DFT results

compound  symmetry  system  theory  remark  formation energy [eV per atom]  experimental value
demicheleite-(I) (BiSI)  -  -  SCAN  -  -0.36  formation enthalpy -120 kJ/mol, or -0.42 eV per atom (at 298 K, by electromotive force measurements)
CaV2O6  C2/m  -  DFT (PBE)  it relaxed far from the starting structure  -2.63  formation enthalpy -2329.3 kJ/mol (single crystal, 298 K)
PtCu3  Pm-3m  -  vdW-DF3-opt2  -  -0.14  formation enthalpy -43.2 kJ/mol
B3 AlAs  -  with r2SCAN cell and atomic positions  RPA  from grey As  -0.67  formation enthalpy -27 kcal/mol
MgGa2S4  C2/c  -  HSE06+D3  -  -1.09  -
CaSnO3  Pnma  -  r2SCAN+D4  -  -2.55  -
SbF3  Ama2  -  PBE+D3  -  -2.32  formation enthalpy -915.5 kJ/mol (orthorhombic, 298 K)
Hg7InS6Cl5  P-1  -  PBE0  -  -0.57  -
HoPt2  Fd-3m  -  AM05  -  -1.11  -
A15 V3Si  Pm-3n  -  revPBE+D3  -  -0.57  formation enthalpy -163.3 kJ/mol, or -0.4231 eV/atom (powder, 298.15 K, fluorine bomb combustion calorimetry)
α-TeO2  P41212  -  BLYP  -  -0.94  formation enthalpy -77.1 kcal/mol (298 K)
cubic RbCaF3  -  -  r2SCANh  -  -3.75  -
rutile TiO2  -  -  vdW-DF-cx  -  -3.17  formation enthalpy -945 kJ/mol (rutile, 298.15 K)
CsCl-type TiFe  -  -  r2SCAN+D4  -  -0.23  formation enthalpy -45 kJ/mol (298 K, solution calorimetry in liquid Al)
Mg2Si  Fm-3m  -  MS2  -  -0.15  formation enthalpy -67 kJ/mol
GdFeO3-type YTiO3  -  -  SCAN  -  -3.57  -